| Formula | Space group | Case | Theory | Remark | Result | observed |
|---|---|---|---|---|---|---|
| Ti<sub>2</sub>TaC<sub>2</sub>N | P-3m1, no. 164 | cell parameters taken from Hf<sub>2</sub>TaC<sub>2</sub>N | optB88-vdW | - | N(E) within ~0.2 eV of E<sub>F</sub> 0.409 states/eV per atom | - |
| AuCu3-type YIn<sub>3</sub> | - | - | PET-OMat-S (machine-learned potential) | without LO-TO splitting | top zone-centre optical mode 153 1/cm | - |
| ordered Ga<sub>0.5</sub>Al<sub>0.5</sub>P | P3m1, no. 156 | uniaxial [0001] strain of +1% | DFT-PBEsol | - | bulk elastic modulus 83 GPa | - |
| CsCl-type ScRu | - | -0.5% equibiaxial strain in (001) | DFT-r2SCAN | - | (ρλ)_ab 6.627 10⁻¹⁶ Ω m²; ρ<sub>0</sub> × λ (∥ c) 6.618 10⁻¹⁶ Ω m²; E<sub>strain</sub> 0.666 meV per atom; average in-plane stress (tensile positive) -1.372 GPa | - |
| rock-salt lead selenide | Fm-3m, no. 225 | uniaxial [001] strain of +4.5% | DFT (LDA) | - | V/N 28.5 Å³/atom | unstrained PbSe (Fm-3m): volume = 28.71 Å³/atom (diffraction) |
| rock-salt calcium oxide | Fm-3m, no. 225 | uniaxial ε_[111] = +1.6%, ε<sub>⊥</sub> = 0 | GLLB-SC | - | calculated VBM–CBM gap 7.29 eV | unstrained CaO (rocksalt, Fm-3m): band gap = 6.9 eV |
| CuRh | P4/mmm | - | rSCAN | - | N(E) within ~0.4 eV of E<sub>F</sub> 1.389 states/eV per atom | - |
| rock-salt calcium selenide | Fm-3m, no. 225 | - | DFT-r2SCAN | - | V/N 26.2 Å³/atom | - |
| fcc platinum | - | at p = 2.5 GPa | DFT-PBEsol | - | cell length a 3.906 angstrom; ρ<sub>calc</sub> 21.75 g/cm^3; mean distance to the closest neighbouring atom 2.762 angstrom; minimum first-shell coordination distance d<sub>min</sub> of Pt 2.762 angstrom; longest Pt–neighbour distance in the first coordination sphere 2.762 angstrom; volume change -0.842 % | Pt (fcc, Fm-3m) at ambient pressure: a = 3.923 Å (298 K, X-ray diffraction); Pt (native platinum, Fm-3m) at ambient pressure: density = 21.5 g/cm³ |
| NiGa | Pm-3m, no. 221 | cell parameters taken from RuGa | DFT-r2SCAN | - | shear sound speed (polycrystalline) 1.867 km s⁻¹; Debye temperature from elastic constants 263.1 K | - |
| NaN3 | R-3m | - | AM05 | - | calculated smallest direct gap 4.489 eV | - |
| RhIrAl<sub>2</sub> | P4/mmm, no. 123 | - | DFT-PBEsol | - | enthalpy of formation -1.02 eV atom⁻¹ | - |
| 2H-silicon | - | - | DFT-PBEsol | - | elastic stiffness coefficient c<sub>33</sub> 211.8 GPa; elastic stiffness coefficient c<sub>44</sub> 47.48 GPa; Hill-averaged Poisson ratio 0.232; estimated Vickers hardness (empirical correlation) 9.207 GPa; polycrystalline P-wave velocity 8.659 km s⁻¹; shear sound speed (polycrystalline) 5.114 km s⁻¹ | Si (Fd-3m): microindentation hardness = 1150 kgf/mm², longitudinal speed of sound = 8600 m/s, transverse speed of sound = 5.33 km/s; Si (amorphous): Poisson's ratio = 0.22 (298 K) |
| zinc-blende indium phosphide | F-43m, no. 216 | at p = 8 GPa | PBEsol on HSE06 bands with spin–orbit coupling | - | electron mobility (directional average, 300 K) 2687 cm²/(V s); Tr(μ<sub>h</sub>)/3 at T = 300 K 217.5 cm²/(V s) | InP (cubic, F-43m) at ambient pressure: electron mobility = 4600 cm²/(V s) (300 K); InP (zincblende, F-43m) at ambient pressure: hole mobility = 0.015 m²/(V s) (298 K) |
| B2 YCu | - | - | DFT-PBEsol | - | V/N 20.1 Å³/atom | - |
| B<sub>2</sub>AlAs<sub>3</sub> | I-4m2, no. 119 | - | DFT (LDA) | - | harmonic mean of the directional hole effective masses 0.239 m_e | - |
| C15 HfW<sub>2</sub> | Fd-3m, no. 227 | - | DFT-PBEsol | - | cell length a 7.543 angstrom; ρ<sub>calc</sub> 16.91 g/cm^3; mean distance to the closest neighbouring atom 2.820 angstrom | a = 7.571 Å (diffraction), density = 16.8 g/cm³ (approximate) |
| ZrVC<sub>2</sub> | P4/mmm, no. 123 | - | DFT-PBEsol | - | direction-averaged ρλ 10.32 10⁻¹⁶ Ω m²; (ρλ)_ab 12.38 10⁻¹⁶ Ω m²; ρ<sub>0</sub> × λ (∥ c) 7.753 10⁻¹⁶ Ω m²; Hill-averaged Poisson ratio 0.214; polycrystalline P-wave velocity 8.876 km s⁻¹; shear sound speed (polycrystalline) 5.353 km s⁻¹ | - |
| InAlP2 | P3m1 | - | rSCAN | - | enthalpy of formation -0.55 eV atom⁻¹ | - |
| Ga<sub>2</sub>AlN<sub>3</sub> | I-4m2, no. 119 | +1% equibiaxial strain in (001) | DFT-PBEsol | - | shear sound speed (polycrystalline) 4.587 km s⁻¹; Debye temperature from elastic constants 678.6 K | - |
| AgNiAl3 | P3m1 | - | PET-OMat-S (machine-learned potential) | - | enthalpy of formation -0.31 eV atom⁻¹ | - |
| fluorite cadmium fluoride | - | at p = 3 GPa | DFT-r2SCAN | - | harmonic mean of the directional hole effective masses 2.760 m_e | - |
| rock-salt potassium fluoride | - | - | WC | - | V/N 18.9 Å³/atom | volume = 19.11 Å³/atom (diffraction) |
| HfPdSi | Pnma | - | PET-OMAD-S (machine-learned potential) | - | G<sub>Hill</sub> 90.02 GPa; Young's modulus (Voigt–Reuss–Hill average) 228.6 GPa; Hill-averaged Poisson ratio 0.269; polycrystalline P-wave velocity 5.096 km s⁻¹; shear sound speed (polycrystalline) 2.863 km s⁻¹; Debye temperature from elastic constants 378.2 K | - |